Formula, Space group, Case, Functional, Remark, Result, experiment
CuBO2, R-3m, -, vdW-DF-cx, -, ΔEf -1.16 eV per atom, -
Li5ReO6, C2/m, -, "r2SCAN, averaged at 300 K", -, mean hole effective mass mh* 2.81 m_e, -
SnBrCl, P2₁/c, -, r2SCAN+rVV10, -, calculated E_gap 3.06 eV, -
Mg₂IrH₂, Cmmm, -, r2SCAN, -, ΔEf -0.43 eV per atom, -
Na₃BeF₅, P4/nmm, -, "r2SCAN, of the electrons alone, at long wavelengths", -, n 1.331; optical birefringence 0.002, -
yttrium monotelluride, P6₃/mmc, -, r2SCAN, -, room-temperature resistivity 45.0 μΩ cm, -
HgSb₂S₄, C2/m, -, r2SCAN+rVV10, -, crystal density 5.41 g/cm3; decomposition energy (negative if stable) 24 meV/atom; cohesive energy of the solid 2.94 eV per atom, -
RbInO₂, I4̄2d, -, r2SCAN, -, K0 48 GPa, -
AgSnSb₃Te₃, R3m, "wavelength: 633, thickness: 10", r2SCAN, -, CIE b* -1; CIELAB chroma C*ab 1; solar absorption efficiency of a flat surface 21 %; luminous transmittance in daylight (10 nm film) 10 %; width of the energy window where the principal components of Re ε differ in sign 0.00 eV; ΔR between polarizations at 633 nm 1 points, -
NiPS₄, P1̄, -, r2SCAN, -, total magnetic moment per atom 0.00 μ_B/atom, -
Pb5Bi2O4F8, I4/mmm, -, "r2SCAN, of the electrons alone, at long wavelengths", -, optical birefringence 0.127; n 2.073, -
Hg₃GaSn₂F₉, P1̄, -, r2SCAN, -, total magnetic moment per atom 0.00 μ_B/atom, -
Co₃SnN, Pm3̄m, -, "r2SCAN, from the Fermi surface", -, average unscreened plasma frequency 3.08 eV, -
RhSn₂, I4/mcm, -, r2SCAN, -, V/N 19.8 A^3/atom, volume 19.25 Å³/atom (diffraction)
Lu₇Y₂Pd₅Cu₂, P4mm, -, r2SCAN, the magnetic order is undecided, total magnetic moment per atom 0.04 μ_B/atom, -
BiOBrCl2, C2/m, -, r2SCAN+rVV10, -, crystal density 5.26 g/cm3; decomposition energy (negative if stable) 48 meV/atom; cohesive energy of the solid 2.81 eV per atom, -
TlCa₂AsTe₄, Cm, -, r2SCAN+rVV10, -, crystal density 5.72 g/cm3; decomposition energy (negative if stable) 29 meV/atom; cohesive energy of the solid 3.49 eV per atom, -
Mg₂NF, Pmma, -, HSE06, -, calculated E_gap 2.67 eV, -
Li3ScBr6, C2/m, -, r2SCAN, -, V/N 25.1 A^3/atom, -
Bi₂(OH)₃F₃, P6̄, -, r2SCAN, -, crystal density 6.84 g/cm3; decomposition energy (negative if stable) 42 meV/atom; cohesive energy of the solid 3.73 eV per atom, -
LuRhH₃, Pm3̄m, -, PBE, -, crystal density 9.82 g/cm3; decomposition energy (negative if stable) -31 meV/atom; cohesive energy of the solid 3.83 eV per atom; total density of states (TDOS) at EF 0.28 per eV per atom, -
SrLaON, P4/mmm, -, HSE06, -, total magnetic moment per atom 0.00 μ_B/atom, -
TlNdTe₂, R3̄m, -, r2SCAN+rVV10, 4f moments left out, total magnetic moment per atom 0.00 μ_B/atom, -
BaAl₂Te₄, I422, -, r2SCAN+rVV10, -, total magnetic moment per atom 0.00 μ_B/atom, -
NaBSe3, Cc, -, r2SCAN+rVV10, -, V/N 23.5 A^3/atom, -
Mg₄Hf₃TiRh₈, Pm3̄m, "wavelength: 633, thickness: 10", PBEsol, -, mean absorption cross section per unit volume of a small sphere in water at wavelengths from 400 to 700 nm 15.7 μm² per μm³; mean absorption cross section per unit volume of a small sphere in water at wavelengths from 700 to 1350 nm 5.0 μm² per μm³; mean imaginary relative permittivity ε″ due to interband transitions in the 800–2500 nm range 53.0, -
mackinawite (iron monosulfide), -, spin polarisation off, r2SCAN, -, V/N 16.6 A^3/atom, "FeS (P4/nmm): volume 17.03 Å³/atom (298 K, diffraction)"
zinc(II) fluoride, Fd3̄m, -, r2SCAN, -, calculated E_gap 5.09 eV, ZnF2 (P42/mnm): band gap 7.0 eV
Cu₂InCrSe₄, Pm, -, r2SCAN, -, total magnetic moment per atom 0.00 μ_B/atom, -
scandium orthoaluminate, R3c, -, r2SCAN, -, crystal density 4.08 g/cm3; decomposition energy (negative if stable) 54 meV/atom; cohesive energy of the solid 6.76 eV per atom, "ScAlO3 (perovskite, Pnma): density 4.28 g/cm³"
molybdenum mononitride, P6₃/mmc, -, PBEsol, -, "electron-phonon resistivity at 300 K along the direction of highest conductivity 11.57 μΩ cm; ratio of the resistivity along the least conductive direction to that along the most conductive 3.82; resistivity due to phonon scattering at 77 K, calculated with Ziman's formula 1.40 μΩ cm; relative temperature coefficient of the electron-phonon resistivity, d(ln ρ)/dT, at 300 K 0.43 % per K; Drude transport lifetime τtr at T = 300 K 6.9 fs; ħω_p (PBEsol) 6.82 eV", -
Bi₃O₂S₂I, I4mm, -, r2SCAN+rVV10, -, crystal density 7.72 g/cm3; cohesive energy of the solid 3.52 eV per atom, -